| crystal | space group | case | functional | remark | result | lab value |
|---|---|---|---|---|---|---|
| NbMo3S8 | Imm2 | - | r²SCAN-L | - | mean density of states in a window of roughly ±0.4 eV centred on E$_{F}$ 0.291 states/eV per atom | - |
| cubic K$_{3}$TeF | Pm-3m, no. 221 | - | WC | - | m$_{e}$* 0.27 m_0 | - |
| monoclinic NbOBr$_{2}$I | C2, no. 5 | - | rev-vdW-DF2 | - | hole effective mass m$_{h}$* harmonically averaged over directions 2.353 m_0 | - |
| trigonal W$_{2}$N (ditungsten nitride) | P-31m, no. 162 | - | r²SCAN | - | formation enthalpy 0.0 eV atom⁻¹ | W2N (Fm-3m): formation enthalpy = -17.2 kcal/mol, or -0.249 eV/atom (298 K) |
| tetragonal UBiTe | P4/nmm, no. 129 | - | HISS | - | largest local spin magnetic moment μ$_{spin}$ 2.770 μ_B | - |
| MgZn4S3Se2 | Imm2 | - | r²SCAN | - | m$_{e}$* 0.18 m_0 | - |
| orthorhombic BaRh$_{2}$Sn | Pmmn, no. 59 | - | r²SCAN | - | D$_{calc}$ 7.764 g/cm^3; mean distance to the closest neighbouring atom 2.812 Å; a-axis length 4.491 Å; unit cell dimension b 7.058 Å; lattice parameter c 6.231 Å; minimum distance from Rh to any other atom 2.646 Å | - |
| tetragonal GdMnRuSn$_{2}$ | I-4m2, no. 119 | - | PBEsol | - | mean density of states in a window of roughly ±0.2 eV centred on E$_{F}$ 0.510 states/eV per atom; DOS spin polarization near E$_{F}$ -18.46 %; largest local spin magnetic moment μ$_{spin}$ 6.847 μ_B | - |
| tetragonal Pd$_{3}$Zn$_{2}$In | P4/mmm, no. 123 | -3.6% strain applied along the [100] axis | r²SCAN | - | mean density of states in a window of roughly ±0.2 eV centred on E$_{F}$ 0.286 states/eV per atom; energy difference ΔE with respect to the unstrained lattice 1.242 meV per atom; axial stress under uniaxial loading (tensile positive) -1.701 GPa | - |
| trigonal Sn$_{2}$Zr$_{2}$S$_{7}$Se | P3m1, no. 156 | - | LDA | - | hole effective mass m$_{h}$* harmonically averaged over directions 0.288 m_0 | - |
| cubic RbKCdTe | F-43m, no. 216 | - | LDA | without LO-TO splitting | ω$_{max}$(Γ) 110 cm⁻¹ | - |
| tetragonal CoAuAgIn | I-4m2, no. 119 | - | LDA | - | mean density of states in a window of roughly ±0.4 eV centred on E$_{F}$ 0.825 states/eV per atom; largest local spin magnetic moment μ$_{spin}$ 1.067 μ_B | - |
| orthorhombic Sn$_{2}$Ge$_{3}$Se$_{5}$ | Immm, no. 71 | (001) in-plane biaxial strain of -1.5% | HSE06 | - | calculated band gap E$_{g}$ 0.0 eV | Sn0.40Ge0.60Se (Pnma): band gap = 1.05 eV (nanostructure, diffuse reflectance) |
| L11 PtCu | R-3m, no. 166 | under uniaxial strain of -1.5% in the [11-20] direction, other dimensions fixed | r²SCAN+rVV10 | - | mean density of states in a window of roughly ±0.2 eV centred on E$_{F}$ 0.383 states/eV per atom; Fermi-surface average of v$_{F}$ 8.182 10⁵ m/s | - |
| Pb8S5SeTe2 | P2/m | - | r²SCAN50 | - | calculated lowest direct bandgap 2.492 eV | - |
| tetragonal Cd$_{2}$SiTe$_{4}$ | I-42m, no. 121 | - | AM05 | - | m$_{e}$* 0.17 m_0 | - |
| tetragonal Y$_{2}$Ni$_{4}$AlSi$_{3}$ | P-4m2, no. 115 | (001) in-plane biaxial strain of -1.6% | PBEsol | doubtful | mean density of states in a window of roughly ±0.2 eV centred on E$_{F}$ 0.548 states/eV per atom | - |
| Zn6S2Te3Se | P1 | at 1 GPa | PBEsol | - | m$_{e}$* 0.11 m_0 | - |
| rhombohedral WCu$_{4}$ | R-3m, no. 166 | - | PET-OMat-S (machine-learned potential) | without LO-TO splitting | ω$_{max}$(Γ) 240 cm⁻¹ | - |
| triclinic BaSc$_{2}$Te$_{4}$O$_{12}$ | P-1, no. 2 | - | r²SCAN | doubtful | hole effective mass m$_{h}$* harmonically averaged over directions 1.641 m_0 | - |
| LaPS | Pnma | -1.5% uniaxial strain along [100] | r²SCANh | - | calculated lowest direct bandgap 1.407 eV | - |
| orthorhombic Ag$_{2}$HgSnSe$_{4}$ | Pmn2$_{1}$, no. 31 | under uniaxial strain of +3% in the [010] direction, other dimensions fixed | HSE06 | - | calculated lowest direct bandgap 0.441 eV | - |
| orthorhombic Ti$_{2}$PtSiGe | Immm, no. 71 | - | r²SCAN | - | average volume per atom 15 Å³ per atom | - |
| trigonal Mg$_{2}$CdZnS$_{4}$ | P3m1, no. 156 | (0001) in-plane biaxial strain of -1.2% | TASK | - | m$_{e}$* 0.32 m_0 | - |
| monoclinic Pb$_{5}$HgO$_{6}$ | C2/m, no. 12 | - | r²SCAN | - | m$_{e}$* 0.25 m_0 | - |
| hexagonal ZnAu$_{2}$Ga | P6$_{3}$/mmc, no. 194 | pressurized to 2.5 GPa | vdW-DF3-opt2 | - | mean density of states in a window of roughly ±0.2 eV centred on E$_{F}$ 0.196 states/eV per atom | - |
| monoclinic BeCuGaSe$_{3}$ | Cc, no. 9 | (001) in-plane biaxial strain of +0.5% | r²SCAN | - | calculated band gap E$_{g}$ 1.3 eV | - |
| tetragonal YHf$_{2}$Al$_{4}$ | I4/mmm, no. 139 | (001) in-plane biaxial strain of +0.8% | r²SCAN | - | energy difference ΔE with respect to the unstrained lattice 1.605 meV per atom; mean biaxial stress (tension positive) 1.645 GPa | - |
| tetragonal MgNi$_{4}$Zn$_{3}$ | P4/mmm, no. 123 | - | HSE06 | without LO-TO splitting | ω$_{max}$(Γ) 325 cm⁻¹ | - |
| rhombohedral Si$_{5}$CSn$_{4}$ | R3m, no. 160 | (11-20) in-plane biaxial strain of -0.5% | optPBE-vdW | - | mean density of states in a window of roughly ±0.2 eV centred on E$_{F}$ 0.075 states/eV per atom | - |
| orthorhombic SiSSe | Ima2, no. 46 | - | RPA@r²SCAN | - | formation enthalpy -0.7 eV atom⁻¹ | - |
| inverse Heusler Fe$_{2}$CoGe | - | - | SevenNet-0 (machine-learned potential) | - | lowest zone-centre optic mode frequency (negative when imaginary) 109.2 cm⁻¹ | - |